DFT results

Cr2Ta2C3 [C2/m] / HSE (remark: without LO-TO splitting) / ω_max(Γ) 771 cm-1
tetragonal ZrRuRh2B [P4/mmm, tetragonal] / LDA+SOC (remark: doubtful: it includes the strain energy of another functional's geometry) / formation energy per atom -0.64 eV per atom
monoclinic La2Al2SeS3 [Pm, monoclinic] / mBJ / conduction-band effective mass 1.52 m₀
monoclinic Zr2CoNi [P21/m, monoclinic] / EAM (force field) (remark: doubtful: it relaxed to a cell whose proportions differ from the given one's by over 8%) / mean atomic volume 16.0 Å3/atom
monoclinic In3GaAsPSb2 [Cm, monoclinic], -0.5% equibiaxial strain in (001) / GGA-PBEsol / E(ε) − E(0) 0.402 meV atom⁻¹ / average in-plane normal stress (+ tensile, − compressive) -0.446 GPa
rhombohedral GaAl3N3As [R3m, rhombohedral] / LAK / DOS within ~0.2 eV of EF 0.090 states/eV per atom
orthorhombic In3BP4 [Pmm2, orthorhombic] / HSE / mean atomic volume 21.5 Å3/atom
tetragonal Mg2HfZr7Zn2 [I4mm, tetragonal], +2% strain applied along the [001] axis / GGA-PBEsol / mean atomic volume 21.0 Å3/atom
trigonal Zn6SSe2Te3 [P3m1, trigonal] / GGA-PBEsol / formation energy per atom -0.51 eV per atom
tetragonal La2NbVO8 [I-4m2, tetragonal] / PET-OMat-S (machine-learned potential) / κl,avg (300 K) 4.338 W m-1 K-1 / lattice thermal conductivity κ⊥ (normal to c) at 300 K 3.642 W m-1 K-1 / κL,c(300 K) 5.730 W m-1 K-1 / mean phonon thermal conductivity κph at 300 K, excluding phonon-isotope scattering 4.342 W m-1 K-1
rhombohedral BaCdS2 [R-3m, rhombohedral] / PET-OMat-S (machine-learned potential) / stiffness matrix element C44 1.32 GPa / Poisson's ratio (Voigt–Reuss–Hill average) 0.417
CaF2-type cobalt disilicide, -2% strain applied along the [111] axis / r²SCAN-L / mean atomic volume 12.5 Å3/atom [measured: unstrained CoSi2 (Fm-3m): volume 12.87 Å³/atom (diffraction)]
orthorhombic BaMg2As2 [Fddd, orthorhombic], lattice parameters set to BaMg2P2 values / LC-ωPBE / computed smallest direct gap 5.489 eV
monoclinic La4S4TeSe [C2/m, monoclinic] / AM05 / max. Γ phonon freq. (computed cell) 291.6 cm-1 / mixing energy relative to La2S2Te and La2S2Se in the Immm structure 8.418 meV atom⁻¹
orthorhombic Al3NPAs [Imm2, orthorhombic], -3% equibiaxial strain in (001) / PBEsol0 / computed band-gap energy 1.21 eV
orthorhombic lead metastannate [Pnma, orthorhombic] / r²SCAN / mean atomic volume 13.5 Å3/atom [measured: PbSnO3 (Fd-3m): volume 15.39 Å³/atom (diffraction)]
tetragonal MgAuZn2Se4 [I-42m, tetragonal], +2.4% biaxial strain in (001), no Poisson relaxation / r²SCAN / lowest zone-center optical phonon frequency (negative if imaginary) 36.10 cm-1
orthorhombic MgCd2Zn2Se5 [Imm2, orthorhombic] / WC / formation energy per atom -0.71 eV per atom
triclinic K2Sn2TeSe5 [P1, triclinic] / GGA-PBEsol (remark: doubtful: it relaxed to a cell whose proportions differ from the given one's by over 8%) / conduction-band effective mass 0.49 m₀
monoclinic ScMo5 [C2/m, monoclinic] / GGA-PBEsol (remark: without LO-TO splitting) / ω_max(Γ) 294 cm-1
trigonal AgAsSe [P-3m1, trigonal] / PET-MAD-S 1.6 (machine-learned potential) / formation energy per atom 0.05 eV per atom
Zr3Te5Se [R3] / BEEF-vdW / lowest zone-center optical phonon frequency (negative if imaginary) 62.72 cm-1
In2Al2PAs3 [P-4m2] / GGA-PBEsol (remark: without LO-TO splitting) / ω_max(Γ) 366 cm-1
Ti3Pt [Pm-3n], +2% biaxial strain in the (111) plane / GGA-PBEsol / mean atomic volume 15.7 Å3/atom [measured: unstrained Ti3Pt (Pm-3n): volume 15.91 Å³/atom (diffraction)]